Computed values

Formula & Space group & Case & Method & Remark & Result & lab value \\
\hline
FeTeCl7 & P1 & at 2 GPa & HSE06+D3(BJ) & - & maximum site-projected spin moment 3.976 μB & - \\
tetragonal CoF6Sn & I4/m, No. 87 & (110)-layered antiferromagnetic order & vdW-DF-cx & - & maximum site-projected spin moment 2.624 μB & - \\
monoclinic C4H16Cl4FeN2 & P2_1/c, No. 14 & - & r2SCAN+D3(BJ) & - & maximum site-projected spin moment 3.484 μB & - \\
trirutile NiO6Ta2 & - & - & PBE0 & - & maximum site-projected spin moment 1.735 μB & ordered moment = 1.6 μB (for Ni, 1.5 K, neutron powder diffraction) \\
hexagonal AgGdO2 & P6_3/mmc, No. 194 & - & HSEsol & - & maximum site-projected spin moment 6.844 μB & - \\
MnAl2TiO6 & R3 & +0.5% biaxial strain in the (0001) plane & r2SCAN meta-GGA & not the ground state & maximum site-projected spin moment 4.228 μB; strain energy 0.735 meV atom⁻¹; mean biaxial stress (tension positive) 2.466 GPa & - \\
hexagonal Te2V & P-6m2, No. 187 & constrained to the MoTe2 lattice & HSEsol & - & maximum site-projected spin moment 1.391 μB & - \\
monoclinic Co4Ir3Ru & C2/m, No. 12 & 120-degree spiral spin configuration & AM05 & - & maximum site-projected spin moment 0.525 μB & - \\